| crystal | space group | case | functional | result | experiment |
|---|---|---|---|---|---|
| orthorhombic Al7Ga | Cmmm, orthorhombic | uniaxial strain ε = -3% along [010] | PBE | average DOS within approximately ±0.2 eV of the Fermi level 0.410 states/eV per atom | - |
| Co | I4/mmm | - | PBE | total magnetic moment per atom 1.73 μ_B/atom | Co (P63/mmc): saturation moment per atom 1.72 μB (single crystal, Magnetization curves down to 2.4 K) |